{"compound": "Hf2PtNiGe2", "space_group": "P-4m2", "method": "TASK", "computed band gap [eV]": 0.4}
{"compound": "LaPdZnGe2", "space_group": "I-4m2", "system": "(110)-plane biaxial strain: -2%", "method": "r2SCAN", "computed band gap [eV]": 0.0}
{"compound": "half-Heusler ZrPtSn", "system": "uniaxially strained by +1.5% along [001]", "method": "r2SCAN", "computed band gap [eV]": 1.1}
{"compound": "silver tetrathiophosphate", "space_group": "Pmn2_1", "system": "(100)-plane biaxial strain: -1%", "method": "evGW0@r2SCAN", "computed band gap [eV]": 2.3, "observed": "unstrained Ag3PS4 (Pmn21): band gap = 2.43 eV (powder, diffuse reflectance)"}